First-principles data

Formula, Symmetry, Case, expt., Functional, Remark, Highest-frequency Γ mode without LO–TO splitting [1/cm]
PbSiAs₂, R3m, -, -, LDA, without LO-TO splitting, 444
PtCo3Ge2Si2, Amm2, -, -, MACE-MPA-0 (machine-learned potential), without LO-TO splitting, 309
B1 lead monotelluride, -, uniaxially strained by -1.2% along [001], "unstrained PbTe (rocksalt, Fm-3m): highest zone-centre phonon = 31.46 cm⁻¹ (296 K, inelastic neutron scattering)", r²SCAN, without LO-TO splitting, 48
Al4PAs3, Cm, -, -, PW91, without LO-TO splitting, 407
WAl2, Fm-3m, -, -, GGA-PBE, without LO-TO splitting, 276
Cu₂ScGaO₄, P3̄m1, -, -, MACE-MPA-0 (machine-learned potential), without LO-TO splitting, 680
InSbSeTe2, -, "sheet, +1.5% biaxial strain in its plane", -, GGA-PBE, without LO-TO splitting, 167
CuPt-ordered InGaSb2, R3m, +0.75% biaxial strain in the (0001) plane, -, PET-OMat-S (machine-learned potential), without LO-TO splitting, 191